Simulation summary

Ti2PTe2 (#166) was studied in DFT (PBEsol), where its phonon-limited resistivity at 300 K along the best direction equals 36.56 μΩ cm, its ratio of the highest to the lowest resistivity by direction equals 1.94, its phonon-limited resistivity at 77 K by Ziman's formula equals 5.53 μΩ cm, its rise of the phonon-limited resistivity with temperature at 300 K equals 0.38 % per K, its Drude lifetime of the electrons at 300 K equals 10.2 fs and its plasma energy in PBEsol equals 3.31 eV. Within PBEsol, for the best-conducting or the mean polarisation, ScGeSi (Cmcm) (wavelength: 633, thickness: 10) is found to have an energy of the lowest plasmon for the best-conducting or the mean polarisation of 16.53 eV. TlNbO4 (#13) was studied in HSE06 hybrid DFT, where its computed band gap equals 3.56 eV. Within r2SCAN meta-GGA, Li6PbSi (#166) is found to have a highest vibration at Γ, without the longitudinal shift of 390 cm⁻¹, a lowest optical vibration of 101 cm⁻¹ and a root-mean-square frequency of the vibrations of 276 cm⁻¹. RbHClF (#160) was studied in G₀W₀@r2SCAN, where its least direct gap by G0W0 from r2SCAN equals 8.84 eV and its excess of the least direct gap over the band gap by G0W0 from r2SCAN equals 0.04 eV. Within r2SCAN+rVV10, LiBC (P63/mmc) is found to have a formation energy of -0.45 eV/atom. Within DFT (PBE), LiBaAu (#187) is found to have a density of 6.42 g/cm³, an energy above competing phases of -7 meV/atom, a cohesive energy of 2.72 eV/atom and a states at Fermi level of 0.40 per eV per atom. Within r2SCAN+rVV10, from the optical spectrum, Cu5Te3Se2 (#59) is found to have a plasma energy of the free electrons of 3.30 eV. HfAsNBr2 (#11) was studied in HSE06 hybrid DFT, where its computed least direct gap equals 2.20 eV. PrPd4Ag5 (#123) was studied in r2SCAN meta-GGA, where its bulk modulus equals 116 GPa. NbOF2 (#5) was studied in r2SCAN meta-GGA, where its formation energy equals -2.98 eV/atom. half-Heusler LuNiBi was studied in r2SCAN+rVV10, where its computed least direct gap equals 0.61 eV. KNbS2 (#194) (carriers: electrons) was studied in a model fitted to full electron-phonon transport (PBEsol, on bands fitted to HSE06's), where its best power factor with electrons, as a mean over directions, by a model fitted to full matrix elements equals 27 μW/(cm K²). Lu2Pd2Pb (#65) was studied in r2SCAN+rVV10, where its volume equals 21.4 Å³/atom. In experiments on Lu2Pd2Pb (P4/mbm), the volume is 21.07 Å³/atom (diffraction). Within r2SCAN+rVV10, Sn(SCN)2 (#2) is found to have an electron effective mass of 1.45 m_e. Li4Mg2ON2 (#156) was studied in r2SCAN+rVV10, where its density equals 2.28 g/cm³, its energy above competing phases equals 85 meV/atom and its cohesive energy equals 3.63 eV/atom. Within r2SCAN+rVV10, γ-NH4Br is found to have a magnetic moment of 0.00 μB/atom. Within HSE06 hybrid DFT, BaCa2I6 (P-31m) is found to have a computed least direct gap of 4.95 eV. Within r2SCAN+D4, LiAs (#154) is found to have a density of 3.81 g/cm³ and a states at Fermi level of 0.003 per eV per atom. Measurements on LiAs (monoclinic, P21/c) find a density of 3.77 g/cm³ (X-ray). LiCaBS3 (#190) was studied in HSE06 hybrid DFT, where its computed least direct gap equals 4.23 eV. Within linear response in PBEsol, YbAg (#221) is found to have an electron-phonon coupling λ of 0.19. Within r2SCAN meta-GGA, PbBr2 (Pnnm) is found to have a hole mass in the heaviest direction of 1.38 mₑ, a holes' distance to the next band at their edge of 0.88 eV, an electrons' least distance to the next band, among the states near their edge of 0.00 eV, a holes' least distance to the next band, among the states near their edge of 0.51 eV, a mean mass of the heavier carrier in r2SCAN of 1.03 mₑ and a ratio of the heavier carrier's mean mass to the lighter one's in r2SCAN of 2.21. Ca3Zn4Ga7 (#71) was studied in a learned potential, quasi-harmonic to first order, on a structure that the potential relaxed and DFT didn't, where its mean linear thermal expansion at 300 K by a learned potential equals 22.8 10⁻⁶/K, its mean Grüneisen parameter at 300 K by a learned potential equals 1.79, its thermal pressure coefficient at 300 K by a learned potential equals 3.71 MPa/K, its thermal expansion along a at 300 K by a learned potential equals 21.5 10⁻⁶/K, its thermal expansion along b at 300 K by a learned potential equals 22.1 10⁻⁶/K and its thermal expansion along c at 300 K by a learned potential equals 24.8 10⁻⁶/K. Within Boltzmann equation in PET-MAD, on a structure that the potential relaxed and DFT didn't, La5InTe8 (#82) (temperature: 300) is found to have a mean lattice thermal conductivity at 300 K by the Boltzmann equation in a learned potential of 0.75 W/(m K), a lattice thermal conductivity in its best direction at 300 K by the Boltzmann equation in a learned potential of 0.81 W/(m K), a lattice thermal conductivity in its worst direction at 300 K by the Boltzmann equation in a learned potential of 0.73 W/(m K), a ratio of the best direction's lattice thermal conductivity to the worst's at 300 K by the Boltzmann equation in a learned potential of 1.11, a mean lattice thermal conductivity with one isotope of each element at 300 K by the Boltzmann equation in a learned potential of 0.76 W/(m K) and a mean width of the phonons, as a share of their frequency, at 300 K by the Boltzmann equation in a learned potential of 2.2 %.